Compound & Space group & System & experiment & Method & Remark & Result \\
\hline
Rb4AuICl2 & P2/m & neutral Au vacancy, 32-atom cell & - & PBE0 & - & theoretical widest band gap in the vicinity of the Fermi level 3.028 eV; theoretical HOMO-LUMO gap 1.298 eV; net spin magnetisation per cell 1 μB; largest atomic spin magnetic moment 0.009 μB \\
Zr$_{3}$TiSe$_{8}$ & R$\bar{3}$m, #166 & - & - & r²SCAN0 & - & theoretical widest band gap in the vicinity of the Fermi level 1.459 eV; theoretical HOMO-LUMO gap 1.459 eV \\
NaLiZnO2 & P3m1 & Ca substituting for Na, 1 in 9 & - & DFT-LDA & - & theoretical widest band gap in the vicinity of the Fermi level 1.623 eV; theoretical HOMO-LUMO gap 0.000 eV \\
MgZn3O4 & Cmcm & neutral O vacancy (site 1 of 2), 32-atom cell & MgZn3O4 (alloy, P63mc): band gap 3.83 eV (film, optical absorption) & DFT (r2SCAN) & - & theoretical widest band gap in the vicinity of the Fermi level 2.329 eV; theoretical HOMO-LUMO gap 2.329 eV \\
Ca2MgO3 & P-3m1 & Ga substituting for Mg, 1 in 4 & - & r²SCAN+rVV10 & - & theoretical widest band gap in the vicinity of the Fermi level 2.858 eV; theoretical HOMO-LUMO gap 0.023 eV \\
columbite TiO$_{2}$ & - & substitutional Ir on the Ti site, site fraction 1/8 & TiO2 (Pbcn): band gap 3.18 eV (powder, nanostructure, valence-loss EELS and UV-VIS diffuse reflectance) & HISS & doubtful & theoretical widest band gap in the vicinity of the Fermi level 2.414 eV \\
Mg2BrI3 & Pm & neutral O interstitial, 24-atom cell & - & HSE06+D3(BJ) & - & theoretical widest band gap in the vicinity of the Fermi level 3.021 eV; theoretical HOMO-LUMO gap 3.021 eV \\
Mn$_{2}$Cr$_{3}$AlS$_{8}$ & R$\bar{3}$m, #166 & neutral vacancy on the S sublattice (next to 1 Al, 2 Cr and 1 Mn), 28-atom supercell & - & r²SCAN+rVV10 & - & theoretical widest band gap in the vicinity of the Fermi level 0.238 eV; theoretical HOMO-LUMO gap 0.238 eV \\
MgAl$_{10}$O$_{16}$ & R3m, #160 & neutral vacancy on the O sublattice (site 4 of 8), 27-atom supercell & - & RS-DDH & - & theoretical widest band gap in the vicinity of the Fermi level 5.012 eV; theoretical HOMO-LUMO gap 5.012 eV \\
scheelite HfGeO$_{4}$ & - & substitutional Pb on the Ge site, site fraction 1/4 & - & hybrid DFT (HSE06) & - & theoretical widest band gap in the vicinity of the Fermi level 4.569 eV; theoretical HOMO-LUMO gap 4.569 eV \\
CdAl2SnO6 & R3 & neutral Sn vacancy, 40-atom cell & - & r²SCAN+D3(BJ) & - & theoretical widest band gap in the vicinity of the Fermi level 2.355 eV; theoretical HOMO-LUMO gap 0.000 eV \\
NaLa2C3O9F & P-6m2 & B substituting for C (site 1 of 2), 1 in 9 & - & DSH & - & theoretical widest band gap in the vicinity of the Fermi level 5.072 eV; theoretical HOMO-LUMO gap 3.542 eV; net spin magnetisation per cell 1 μB; largest atomic spin magnetic moment 0.285 μB \\